With LDA, we obtain for LiSbS₂ in Pmmm, no. 47 (remark: without LO-TO splitting) a highest Γ-point phonon frequency of 468 cm⁻¹.

Calculations on AlSc₆BiN₈ in Pmm2, no. 25 with MACE-MPA-0 (machine-learned potential) (remark: without LO-TO splitting) yield a highest Γ-point phonon frequency of 628 cm⁻¹.

With rev-vdW-DF2, we obtain for PbSe (lead(II) selenide) in Cmcm, no. 63 (uniaxially strained by +2.4% along [100], zero transverse strain) (remark: without LO-TO splitting) a highest Γ-point phonon frequency of 138 cm⁻¹.

With PBE, we obtain for Al₂CuRh in P4/mmm, no. 123 (remark: without LO-TO splitting) a highest Γ-point phonon frequency of 352 cm⁻¹.

Calculations on Sn₂LaNaO₆ in P4/mmm, no. 123 with SevenNet-0 (machine-learned potential) (remark: without LO-TO splitting) yield a highest Γ-point phonon frequency of 749 cm⁻¹.

With PET-MAD-S 1.6 (machine-learned potential), we obtain for Pd2NCl in P42 (remark: without LO-TO splitting) a highest Γ-point phonon frequency of 795 cm⁻¹.

Calculations on AlGa₃In₂N₆ in Cm, no. 8 with PET-OMat-S (machine-learned potential) (remark: without LO-TO splitting) yield a highest Γ-point phonon frequency of 692 cm⁻¹.

With PBEsol, we obtain for rutile titania (-1.5% (001) biaxial strain) (remark: without LO-TO splitting) a highest Γ-point phonon frequency of 825 cm⁻¹. In experiments on unstrained TiO2 (rutile, P42/mnm), the highest zone-centre phonon is 826 cm⁻¹ (Raman-active B2g mode).

Calculations on rutile stannic oxide in P4₂/mnm, no. 136 (+0.8% (001) biaxial strain) with PBEsol (remark: without LO-TO splitting) yield a highest Γ-point phonon frequency of 720 cm⁻¹. Measurements on unstrained SnO2 (rutile, P42/mnm) find a highest zone-centre phonon of 779.2 cm⁻¹ (powder, Raman).

Calculations on AuNaO in P4/mmm, no. 123 with SevenNet-l3i5 (machine-learned potential) (remark: without LO-TO splitting) yield a highest Γ-point phonon frequency of 467 cm⁻¹.

Calculations on InLiAsCl in P6̄m2, no. 187 with PET-MAD-S 1.6 (machine-learned potential) (remark: without LO-TO splitting) yield a highest Γ-point phonon frequency of 297 cm⁻¹.

With PBEsol, we obtain for AlGaInSb₃ in Imm2, no. 44 (-1% [001] uniaxial strain) (remark: without LO-TO splitting) a highest Γ-point phonon frequency of 314 cm⁻¹.

With rigid-ion Morse (force field), we obtain for tetragonal BaTiO3 in P4mm (+1.6% biaxial strain in the (100) plane) (remark: doubtful; without LO-TO splitting) a highest Γ-point phonon frequency of 644 cm⁻¹. In the lab, unstrained BaTiO3 (P4mm) shows a highest zone-centre phonon of 515 cm⁻¹ (single crystal, Raman).

With SevenNet-l3i5 (machine-learned potential), we obtain for a two-dimensional structure of MoS₂ (molybdenum(IV) sulfide) (+0.8% in-plane biaxial strain) (remark: without LO-TO splitting) a highest Γ-point phonon frequency of 463 cm⁻¹.

Calculations on WAl3N2 in Imm2 with PET-MAD-S 1.6 (machine-learned potential) (remark: doubtful: it relaxed to a cell whose proportions differ from the given one's by over 8%; without LO-TO splitting) yield a highest Γ-point phonon frequency of 708 cm⁻¹.

Calculations on IrRuGeSi in P4mm, no. 99 ((001) biaxial strain, ε_∥ = +1%, ε_⊥ = 0) with SevenNet-l3i5 (machine-learned potential) (remark: without LO-TO splitting) yield a highest Γ-point phonon frequency of 324 cm⁻¹.

With SevenNet-l3i5 (machine-learned potential), we obtain for LiGa in Fd-3m (remark: without LO-TO splitting) a highest Γ-point phonon frequency of 336 cm⁻¹.

With PET-OMAD-S (machine-learned potential), we obtain for CuS (cupric sulfide) in P4₂/mmc, no. 131 (remark: without LO-TO splitting) a highest Γ-point phonon frequency of 346 cm⁻¹. Experiment gives CuS (P63/mmc) a highest zone-centre phonon of 475 cm⁻¹ (film, Raman spectroscopy).

With WC, we obtain for ordered Cd₀.₅Hg₀.₅S in R3m, no. 160 (-0.5% [112̄0] uniaxial strain) (remark: without LO-TO splitting) a highest Γ-point phonon frequency of 311 cm⁻¹.

Calculations on MgRbHBr₂ in Pmmm, no. 47 with PBEsol (remark: without LO-TO splitting) yield a highest Γ-point phonon frequency of 1266 cm⁻¹.

With PBEsol, we obtain for LiAu in Pm3̄m, no. 221 (lattice fixed to that of PdLi) (remark: without LO-TO splitting) a highest Γ-point phonon frequency of 439 cm⁻¹.

Calculations on Al₃As₂Sb in I4̄m2, no. 119 with MACE-MPA-0 (machine-learned potential) (remark: without LO-TO splitting) yield a highest Γ-point phonon frequency of 326 cm⁻¹.

Calculations on MoAlN₂ in P3̄m1, no. 164 with r2SCAN (remark: without LO-TO splitting) yield a highest Γ-point phonon frequency of 739 cm⁻¹.

With MACE-MPA-0 (machine-learned potential), we obtain for K₂Sb₂ZrS₆ in P3̄, no. 147 (remark: without LO-TO splitting) a highest Γ-point phonon frequency of 297 cm⁻¹.

Calculations on a two-dimensional structure of Ge₂PBr (-2% in-plane biaxial strain) with PET-OMAD-S (machine-learned potential) (remark: without LO-TO splitting) yield a highest Γ-point phonon frequency of 372 cm⁻¹.

Calculations on HfNbO₄ in Cmmm, no. 65 with PBE (remark: without LO-TO splitting) yield a highest Γ-point phonon frequency of 735 cm⁻¹.

With PBE, we obtain for Cs2RbYF6 in Fm-3m (remark: without LO-TO splitting) a highest Γ-point phonon frequency of 465 cm⁻¹.

With PBE, we obtain for h-scandium mononitride (remark: without LO-TO splitting) a highest Γ-point phonon frequency of 496 cm⁻¹. In experiments on ScN (Fm-3m), the highest zone-centre phonon is 340.7 cm⁻¹ (film, spectroscopic ellipsometry).

Calculations on a two-dimensional structure of TaS₂ (tantalum(IV) sulfide) with PET-OMat-S (machine-learned potential) (remark: without LO-TO splitting) yield a highest Γ-point phonon frequency of 365 cm⁻¹.

With SevenNet-0 (machine-learned potential), we obtain for Sc2LuAlO6 in R3 (remark: without LO-TO splitting) a highest Γ-point phonon frequency of 633 cm⁻¹.

Calculations on GaIn₂P₃ in Imm2, no. 44 with r2SCAN (remark: without LO-TO splitting) yield a highest Γ-point phonon frequency of 366 cm⁻¹.

With PET-OMat-S (machine-learned potential), we obtain for ordered Ta₀.₅Nb₀.₅P in P6̄m2, no. 187 (remark: without LO-TO splitting) a highest Γ-point phonon frequency of 407 cm⁻¹.